Computed values

formula & symmetry & case & experimental value & method & remark & calculated band gap [eV] \\
\hline
Li2NaInCl6 & R3 & - & - & evGW@r2SCAN & - & 7.34 \\
LiFeTi2O6 & R3 & - & - & HSE06 & not the ground state & 3.67 \\
clausthalite (PbSe) & - & - & band gap 0.27 eV (powder, diffuse reflectance) & MN12-SX & - & 1.13 \\
Sc3PdC & I4/mcm & - & - & r2SCAN & - & 0.00 \\
ordered ScOBr0.5I0.5 & P4mm & - & - & DD-r2SCANH & - & 3.65 \\
PbVO2H & P4/mmm & - & - & PBEsol & not the ground state & 0.00 \\
AlB3P2As2 & P3m1 & +2% biaxial strain in the (0001) plane, other dimensions held & - & HSEsol & doubtful & 0.21 \\
Ga5P2AsSb2 & R3m & - & - & r2SCAN & - & 0.00 \\